r2SCAN predicts that Ti4In2CN (space group P-3m1) has an atomic volume of 14.7 Å3/atom.

r2SCAN+rVV10 gives HgGa4Sb4Te (space group Cm) a net magnetization of 0.00 μB/atom.

r2SCAN+U gives Sr7Cu8NiO16 (space group Cm) a calculated band gap of 0.69 eV.

r2SCAN+rVV10 predicts that the (30-31) ordered Hf0.25Ti0.75 surface (space group P63/mmc) has an E_surf of 2.32 J m-2.

r2SCAN+U predicts that natisite-type Li2VSiO5 has a heat of formation of -2.72 eV/atom.

DD-RSH-CAM with spin-orbit coupling predicts that Na4AgCl5 (space group Immm) has a calculated band gap of 6.66 eV.

r2SCAN+rVV10 gives Nb5In2 (space group I4/mmm) a surface energy weighted by Wulff facet area fractions of 2.20 J m-2, an area fraction of the dominant facet family in the Wulff shape of 22.7 %, an ECS flatness of 1.12, a Wulff shape elongation of 1, a degree of sphericity of the equilibrium crystal habit of 0.95 and an energy of formation of a 5 nm nanocrystal of 0.249 eV/atom.

r2SCAN gives the (100) surface of Zr4Zn2O (space group Fd-3m) a vacuum work function of 3.77 eV.

RPBE predicts that the (01-12) Pd3Se2 surface (space group R32) (slab: large) has a RPBE-calculated sulfur adsorption energy ΔE_S* of 0.14 eV.

HSE06 predicts that orthorhombic Y2TiO5 has a calculated Eg^dir of 5.39 eV, a calculated fundamental gap including spin–orbit effects of 5.25 eV, a ρ of 4.76 g/cm^3 and a decomposition energy ΔEd (compound minus competing phases) of -29 meV/atom.

r2SCAN gives the (130) Mg2RhIn5 surface (space group Cmcm) a vacuum work function of 3.93 eV.

In experiments on TiS2 (P-3m1), the volume is 19.14 Å³/atom (diffraction). r2SCAN+rVV10 gives 1T-TiS2 (space group P-3m1) an atomic volume of 19.3 Å3/atom.